According to MACE-MPA-0 (machine-learned potential), trigonal RhCo (space group P3m1, #156) has a volume of 12.9 Å³ per atom.

At the GGA-PBE level, Fe (space group I4/mmm) shows a volume of 10.8 Å³ per atom. Experiment gives Fe (Im-3m) a volume of 11.70 Å³/atom (8 K, diffraction).

According to r²SCAN, orthorhombic Li3VO4 (space group Pnma, #62) (-3% [001] uniaxial strain) has a volume of 10.6 Å³ per atom. Measurements on unstrained Li3VO4 (Pmn21) find a volume of 10.65 Å³/atom (diffraction).

At the LDA level, trigonal Ge2SbGaTe5 (space group P3m1, #156) shows a volume of 27.0 Å³ per atom.

At the LAK level, hexagonal Ni2OS (space group P-6m2, #187) (pressure: 10 GPa) shows a volume of 10.7 Å³ per atom.

According to SevenNet-l3i5 (machine-learned potential), trigonal Sr2ZrVS6 (space group P-3m1, #164) has a volume of 23.5 Å³ per atom.

According to AM05, orthorhombic ordered Hf1.5Zr0.5N (space group Amm2, #38) (pressure: 20 GPa) has a volume of 14.0 Å³ per atom.

At the LDA level, α-quartz SiO2 (space group P3221, #154) (pressure: 4.5 GPa) shows a volume of 11.2 Å³ per atom. Experiment gives SiO2 (P3121) at ambient pressure a volume of 12.58 Å³/atom (diffraction).

According to GGA-PBEsol, orthorhombic RuSe2 (space group Pnnm, #58) (-0.8% [010] uniaxial strain) has a volume of 17.9 Å³ per atom. In the lab, unstrained RuSe2 (Pa-3) shows a volume of 17.42 Å³/atom (diffraction).

According to rVV10, Sn5Cd3O8 (space group Cm) has a volume of 18.4 Å³ per atom.

At the GGA-PBEsol level, hexagonal AlSb (space group P63/mmc, #194) shows a volume of 23.1 Å³ per atom. Experiment gives AlSb (F-43m) a volume of 28.86 Å³/atom (diffraction).

According to SevenNet-0 (machine-learned potential), hexagonal VWN2 (space group P-6m2, #187) has a volume of 9.6 Å³ per atom.

According to GGA-PBE, monoclinic Ga2AlAs2Sb (space group Cm, #8) has a volume of 25.7 Å³ per atom.

According to vdW-DF-C09, orthorhombic TiNb7N8 (space group Pmmm, #47) has a volume of 10.5 Å³ per atom.

At the r²SCAN level, SnSiGe2 (space group P3m1) shows a volume of 24.9 Å³ per atom.

According to LDA, hexagonal GaN (space group P63/mmc, #194) (optimized from the NiAs prototype) has a volume of 9.5 Å³ per atom. Experiment gives GaN (P63mc) a volume of 11.52 Å³/atom (diffraction).

According to GGA-PBEsol, monoclinic MgZnBi4O12 (space group Pm, #6) (+1.6% (001) biaxial strain) has a volume of 13.6 Å³ per atom.

At the GGA-PBEsol level, tetragonal ordered Cd0.5Zn0.5O (space group P-4m2, #115) (-1% (100) biaxial strain) shows a volume of 13.7 Å³ per atom.

At the PET-OMat-S (machine-learned potential) level, cubic Mo3ZnN (space group Pm-3m, #221) shows a volume of 13.7 Å³ per atom.

At the PET-OMat-S (machine-learned potential) level, Si2N2O (space group Cmc21) (-2.4% uniaxial strain along [010]) shows a volume of 12.0 Å³ per atom. Experimentally, unstrained Si2N2O (Cmc21) has a volume of 11.81 Å³/atom (diffraction).

According to GFN1-xTB (tight binding), CSi7 (space group Amm2) (at 1.5 GPa) has a volume of 18.8 Å³ per atom.

At the WC level, GeBiGaTe4 (space group I-4m2) shows a volume of 30.1 Å³ per atom.

At the LDA level, Sr2TiMnO6 (space group Fm-3m) (-2.4% biaxial strain in the (001) plane) shows a volume of 10.6 Å³ per atom.

According to r²SCAN, cubic YHg (space group Pm-3m, #221) has a volume of 25.5 Å³ per atom. Experimentally, YHg (Pm-3m) has a volume of 24.92 Å³/atom (diffraction).